DFT results

* HfTiC₂ in No. 166: DFT-r2SCAN density of states within about 0.2 eV of the Fermi level 0.126 states/eV per atom
* LaNi₃B₄O₁₂ in No. 155: PBE+U largest spin moment on one atom 1.670 μB
* TiReS₃Se in No. 156, at a pressure of 6 GPa: PBE+D3(BJ) volume 16.8 Å³/atom
* BiSbS₃, nanosheet: DFT-PBE ionization potential 6.25 eV
* AlF3 in Pm-3m: DFT-PBE Poisson's ratio (Hill average) 0.246, longitudinal speed of sound in a polycrystal 8.887 km/s, transverse speed of sound in a polycrystal 5.156 km/s, elastic Debye temperature 739.6 K
* Pb₈S₃Se₅ in No. 6, (001) biaxial strain, ε∥ = +1.6%, ε⊥ = 0: rev-vdW-DF2 hole mass (harmonic mean over directions) 0.160 m_e, energy relative to the unstrained cell 5.163 meV/atom, mean in-plane stress, positive in tension 1.785 GPa
* HgF in No. 139: rev-vdW-DF2 volume 18.8 Å³/atom [experiment: volume 18.25 Å³/atom (diffraction)]
* Sc₂Ge₂Te₅ in No. 164, -1% (0001) biaxial strain: r²SCAN+rVV10 volume 28.1 Å³/atom
* YSc₂AlN₄ in No. 12, -1% (100) biaxial strain: DFT-PBE lattice constant a 10.66 Å, lattice constant b 3.167 Å, lattice constant c 5.535 Å, density 4.713 g/cm³, mean distance to the nearest neighbour 2.197 Å, shortest distance from Y to its first shell of neighbours 2.322 Å
* Li₈Te₃O in No. 221: MACE-MPA-0 (machine-learned potential) (remark: without LO-TO splitting) highest zone-center phonon 444 cm-1
* Ca₂TiVO₆ in No. 123, at a pressure of 3 GPa: CHGNet 0.3.0 (machine-learned potential) volume 11.4 Å³/atom
* Ba₂ScTaO₆ in No. 123: MACE-MPA-0 (machine-learned potential) shear modulus (Hill average) 90.91 GPa, Young's modulus (Hill average) 226.2 GPa, elastic constant C11 290.3 GPa, elastic constant C12 90.55 GPa, elastic constant C13 81.45 GPa, elastic constant C33 242.6 GPa
* Ti₅SiC₆ in No. 157, lattice parameters set to Sn₅SiC₆ values: DFT (LDA) theoretical smallest direct gap 1.160 eV
* Pt₃In₃Sn₂ in No. 25, +1% (100) biaxial strain: DFT-PBE (remark: doubtful: the k-mesh, or the interpolation on it, may be too coarse) volume 23.4 Å³/atom
* GaAl₃As₄ in No. 9: DFT (LDA) electron effective mass 0.09 m_e
* K₆MnO₄ in No. 186, antiferromagnetic order between adjacent (0001) planes: PBE+U (remark: doubtful: it includes the strain energy of another functional's geometry) energy relative to the ferromagnetic start -20.67 meV per Mn atom
* GeSi₄C₅ in No. 156: GFN1-xTB (tight binding) volume 11.5 Å³/atom
* MnCoPdNi in No. 47: DFT (LDA) density of states within about 0.2 eV of the Fermi level 1.429 states/eV per atom, spin polarisation near the Fermi level 0.72 %, largest spin moment on one atom 2.886 μB
* W₃MoGeSi₇ in No. 38, -1.5% (010) biaxial strain: DFT-PBE density of states within about 0.4 eV of the Fermi level 0.139 states/eV per atom, energy relative to the unstrained cell 9.768 meV/atom, mean in-plane stress, positive in tension -7.745 GPa
* ZnSiCS in No. 156: MACE-MPA-0 (machine-learned potential) lowest optical phonon at the zone centre (negative if imaginary) 110.5 cm⁻¹
* Sn₃C₂Ge in No. 119: DFT-PBEsol density 6.409 g/cm³, mean distance to the nearest neighbour 2.289 Å, lattice constant a 3.800 Å, lattice constant c 16.25 Å, mean distance from the Sn site to its first shell of neighbours 2.241 Å
* NbF₅ in No. 87, lattice parameters set to BiF₅ values: PBE+D3(BJ) (remark: without LO-TO splitting) highest zone-center phonon 682 cm-1
* CsBaI₃ in No. 221: PET-OMat-S (machine-learned potential) formation energy -1.77 eV/atom
* In2Al3NP4 in Cm, -1% biaxial strain in the (010) plane: SCAN theoretical band gap 1.17 eV
* MnFe₂ in No. 12, uniaxial [100] strain of -2.25%: vdW-DF-cx (remark: doubtful) theoretical band gap 0.00 eV
* InGaSb₂ in No. 156: DFT (LDA) (remark: doubtful) elastic constant C44 21.60 GPa, Poisson's ratio (Hill average) 0.278, Vickers hardness (empirical estimate) 3.907 GPa, longitudinal speed of sound in a polycrystal 3.816 km/s, transverse speed of sound in a polycrystal 2.116 km/s, elastic Debye temperature 224.0 K
* SbB5P6 in Cm: PET-OMAD-S (machine-learned potential) (remark: without LO-TO splitting) highest zone-center phonon 837 cm-1
* Ba₂SbNbO₆ in No. 25: rev-vdW-DF2 density of states within about 0.2 eV of the Fermi level 0.130 states/eV per atom
* BiAlO3 in R3c, on the lattice of BiFeO3: DFT-PBE theoretical band gap 2.84 eV
* SnSi₆C in No. 8: DFT-PBEsol volume 18.3 Å³/atom
* YLuTa₂O₈ in No. 5: DFT-PBE formation energy -3.25 eV/atom
* NiAu₂CdZn₄ in No. 166: MACE-MPA-0 (machine-learned potential) formation energy -0.13 eV/atom